CsI, film with its surfaces parallel to the (001) planes, thickness ≈ 12 Å, Ag substituted for the outermost Cs by rSCAN → calculated band gap 1.2 eV
Hf3VN4 (Cmmm) by HSE06 hybrid DFT → calculated band gap 0.0 eV
Ge2N2O, film with its surfaces parallel to the (110) planes, approximately 9 Å thick by HSEsol → calculated band gap 2.9 eV
CaPbI4 (P2/m, no. 10) by HSE06 hybrid DFT → calculated band gap 3.6 eV
ScInO3 (R3c) by GGA-PBEsol → calculated band gap 2.9 eV
monoclinic ZrO2 (P21/c), (010) surface, 10.4 Å film by HSE06@PBE → calculated band gap 3.5 eV; vs lab value: bulk ZrO2 (P21/c): band gap = 5.5 eV
(100) MnFeCo surface (Fmm2, no. 42), film thickness 4.1 Å by GGA-PBEsol → calculated band gap 0.0 eV
As2Te3 (C2/m, no. 12) by HSE06@PBE → calculated band gap 0.5 eV; vs lab value: band gap = 0.46 eV (alpha, monoclinic)